How well do first-principles methods describe Yb(OH)2Cl (Pnma)?

### Volume
| source | value | notes |
|---|---|---|
| r2SCAN+rVV10 | 11.29 Å³/atom | calculated |
| measured | 11.65 Å³/atom | 140 K, diffraction |